Calculated properties

Task: estimate the DFT-r2SCAN result for Co2AuAl4 [Imm2, #44].
Answer: density of states within about 0.2 eV of the Fermi level 0.453 states/eV per atom, shear modulus (Hill average) 53.66 GPa, Young's modulus (Hill average) 143.5 GPa, Poisson's ratio (Hill average) 0.337, longitudinal speed of sound in a polycrystal 5.428 km/s and transverse speed of sound in a polycrystal 2.690 km/s

Experiment gives unstrained BaGe4O9 (P321) a refractive index of 1.797 (at 589 nm, in the basal plane, polarizing microscope).
Q: What does DFT-r2SCAN give for barium tetragermanate [P321, #150] (+1.6% biaxial strain in the (11-20) plane)?
A: The lowest optical phonon at the zone centre (negative if imaginary) is 48.87 cm⁻¹, the mean electronic relative permittivity is 3.235 and the long-wavelength refractive index (mean over directions) is 1.799.